formula  symmetry  system  method  remark  result  lab value
Pb5S2SeTe2  I4mm  at 1 GPa  GGA-PBEsol  doubtful: the gap is so narrow that the bands may be inverted  mh* (harmonic average over directions) 0.174 m₀  -
In4Au5AgSb4  P-1  at 3 GPa  r²SCAN  -  longest In bond length in the first coordination shell 2.887 angstrom; ΔV/V0 -3.782 %  -
LiNiLa2Ge4  Amm2  -  GGA-PBEsol  -  average DOS within approximately ±0.2 eV of the Fermi level 0.344 states/eV per atom  -
Li4HfS4  I-42m  -  GGA-PBEsol  -  mh* (harmonic average over directions) 1.498 m₀; Voigt–Reuss–Hill shear modulus 13.60 GPa; Young's modulus E in the Hill approximation 34.88 GPa; elastic tensor component C11 60.45 GPa; elastic tensor component C12 14.20 GPa  -
SC16 GaAs  Pa-3  -  GFN1-xTB (tight binding)  -  Voigt–Reuss–Hill shear modulus 33.36 GPa; Young's modulus E in the Hill approximation 82.97 GPa; elastic tensor component C11 100.5 GPa; elastic tensor component C12 30.69 GPa; elastic tensor component C44 32.38 GPa; νH 0.244  GaAs (F-43m): shear modulus 46.6 GPa, Young's modulus 119 GPa (single crystal); GaAs (sphalerite, F-43m): Poisson's ratio 0.29
Cu8IrCoNb2  P-4m2  in the Nb2CoIrNi8 lattice  PBEsol+DMFT  -  largest screened d-shell local moment in the paramagnetic phase 0.258 μB; maximum instantaneous local moment of a d shell 1.762 μB; quasiparticle mass renormalization 1.166  -
CsSbF4  C2  -  HSE  -  computed bandgap energy 5.68 eV  -
AgSbSe  Pnma  -0.8% uniaxial strain along [001]  HSE  -  volume 29.7 Å³/atom  -
Sr2NH  Fd-3m  on the lattice of Sr2NF  r2SCANh  -  computed smallest direct gap 2.538 eV  -
HgCdBe6Se8  F-43m  -  MACE-MPA-0 (machine-learned potential)  -  Voigt–Reuss–Hill shear modulus 30.85 GPa; Young's modulus E in the Hill approximation 80.39 GPa; elastic tensor component C11 98.79 GPa; elastic tensor component C12 52.55 GPa; elastic tensor component C44 37.42 GPa; νH 0.303  -
Mg3PbZn2S6  P1  -  BLYP+D3(BJ)  doubtful: it includes the strain energy of another functional's geometry  formation energy from the elements -1.25 eV atom⁻¹  -
TiCoMnSi2  I-4m2  -  optB86b-vdW+SOC  -  average DOS within approximately ±0.2 eV of the Fermi level 0.987 states/eV per atom; highest spin moment of any atom 1.817 μB; highest atom-resolved orbital moment mL in absolute value 0.023 μB  -
LaGeO2Br  I4mm  -  RS-DDH  -  computed smallest direct gap 4.234 eV  -
FePd3Pt5  Imm2  spins ferromagnetic  r²SCAN  -  magnetic moment per atom 0.66 Bohr magnetons per atom  -
ZnCoMnMo  F-43m  -  GGA-PBEsol  -  average DOS within approximately ±0.2 eV of the Fermi level 0.402 states/eV per atom; average vF 2.019 10⁵ m/s  -
Ga2CuAuLa  P4/nmm  +1% (001) biaxial strain  LAK  -  computed bandgap energy 0.00 eV  -
AuTlS2  Cmcm  -  rSCAN  doubtful: it includes the strain energy of another functional's geometry  formation energy from the elements -0.20 eV atom⁻¹  -
Ca2AsI  P3m1  +2.25% shear strain between [0001] and [1-100]  r2SCAN+SOC  doubtful  average electron effective mass 0.76 m₀  -
AlInB2As4  I-42m  -  GGA-PBEsol  -  bulk elastic modulus 89 GPa  -
V2Cu3Ni3  Pmmm  -  PBEsol+DMFT  -  computed bandgap energy 0.00 eV  -
Al3AuNb2  R-3m  -  MACE-MPA-0 (machine-learned potential)  -  Voigt–Reuss–Hill shear modulus 85.45 GPa; Young's modulus E in the Hill approximation 217.8 GPa; elastic tensor component C11 265.2 GPa; elastic tensor component C12 82.35 GPa; elastic tensor component C13 114.9 GPa; elastic tensor component C33 305.0 GPa  -
GaInO3  Cmc21  -  r2SCAN+D3(BJ)  -  average electron effective mass 0.24 m₀  -
Al2In2BP5  Cm  -2.4% (010) biaxial strain  HSE  -  computed bandgap energy 1.35 eV  -
C15 TiCo2  Fd-3m  -  HSE  doubtful: it includes the strain energy of another functional's geometry  formation energy from the elements 0.27 eV atom⁻¹  -
Ru2BaSb2  I4/mmm  -  SG4  -  volume 23.2 Å³/atom  -
LaBaGe2  Cmcm  -  GGA-PBEsol  -  formation energy from the elements -0.76 eV atom⁻¹  -
K2CsI3  P-3m1  -  r²SCAN  -  elastic tensor component C13 9.32 GPa; elastic tensor component C33 16.59 GPa; elastic tensor component C44 9.53 GPa; νH 0.284; longitudinal sound speed in the polycrystalline material 2.383 km s⁻¹; transverse acoustic velocity vT in polycrystalline form 1.308 km s⁻¹  -
Al4GaP4As  R3m  +3.6% shear, axes [0001] and [11-20]  TM  doubtful: the cell isn't fully relaxed  threshold energy for strong absorption (10 per micrometer) 3.241 eV; R at 589 nm 29.27 %; index of refraction at 589 nm 3.357; imaginary part of the refractive index at 589 nm 0.008; index of refraction at 193 nm 1.359; imaginary part of the refractive index at 193 nm 2.854  -
Y4AsSb2Se  Imma  Imma-ordered, unlike-pair fraction 62%  HSE  doubtful: it includes the strain energy of another functional's geometry  formation energy from the elements -1.65 eV atom⁻¹  -
Au2Te2Se  C2/m  -  r²SCAN  doubtful: the cells may differ in a second way, such as a distortion that only some of them made, so their differences needn't come from the stated change  volume 23.7 Å³/atom  -
GaCu2AsSe4  I-4  -  GGA-PBEsol  -  threshold energy for strong absorption (10 per micrometer) 1.076 eV; R at 589 nm 42.95 %; index of refraction at 589 nm 3.187; imaginary part of the refractive index at 589 nm 2.194; index of refraction at 193 nm 1.518; imaginary part of the refractive index at 193 nm 2.013  -
VTaHf5C3  P3m1  at 3 GPa  WC  -  magnetic moment per atom 0.11 Bohr magnetons per atom  -